Calculated properties

vdW-DF-C09 predicts that Zr$_{3}$PtS$_{6}$Se$_{2}$ [P3m1] (remark: doubtful: it includes the strain energy of another functional's geometry) has an energy of formation of -1.43 eV/atom.

DFT (r2SCAN) predicts that CdCr$_{2}$TiO$_{6}$ [R3] has a calculated band gap of 1.90 eV.

PET-MAD-S 1.6 (machine-learned potential) predicts that CaWS4 [I41/a] (remark: without LO-TO splitting) has a top optical phonon of 472 cm-1.

DFT (r2SCAN) predicts that Ta$_{6}$Bi$_{2}$P [P-62m] has a reflectance at 589 nm of 62.97 %, a refractive index at 589 nm of 3.203, an extinction coefficient at 589 nm of 4.115, a refractive index at 193 nm of 1.804 and an extinction coefficient at 193 nm of 2.371.

DFT-PBEsol predicts that Rb$_{2}$SI$_{4}$ [I4/mmm] (on the lattice of Rb2SBr4) has a mean electron mass of 0.28 m_e.

DFT-PBEsol gives Au2 Ce1 In1 [Fm-3m, #225] a volume of 21.5 Å³/atom. Experiment gives it a volume of 22.28 Å³/atom (diffraction).

AM05 predicts that ordered Y$_{2}$S$_{0.5}$Se$_{2.5}$ [C2/m] (remark: doubtful: it includes the strain energy of another functional's geometry) has an energy of formation of -1.91 eV/atom.

DFT-PBEsol predicts that VZnGa$_{2}$ [I-4m2] has an energy of formation of -0.16 eV/atom.

hybrid DFT (HSE06) gives RaCr$_{2}$Bi$_{2}$ [I4/mmm] (at 1 GPa) a density of states within about 0.2 eV of the Fermi level of 0.326 states/eV per atom and a largest spin moment on one atom of 3.997 μB.

DFT (r2SCAN) gives Fe$_{7}$Ni$_{2}$ [P-3m1] (+1.2% biaxial strain in the (0001) plane) a volume of 11.8 Å³/atom.

DFT-PBEsol predicts that Li2Ga2SiS6 [Cc] has a bulk modulus of 34 GPa.

MACE-MPA-0 (machine-learned potential) predicts that PdIn [P6/mmm] has a shear modulus (Hill average) of 36.35 GPa, a Young's modulus (Hill average) of 94.94 GPa, an energy relative to the CsCl type structure of 20.24 meV/atom, a Poisson's ratio (Hill average) of 0.306, a longitudinal speed of sound in a polycrystal of 3.883 km/s and a transverse speed of sound in a polycrystal of 2.053 km/s.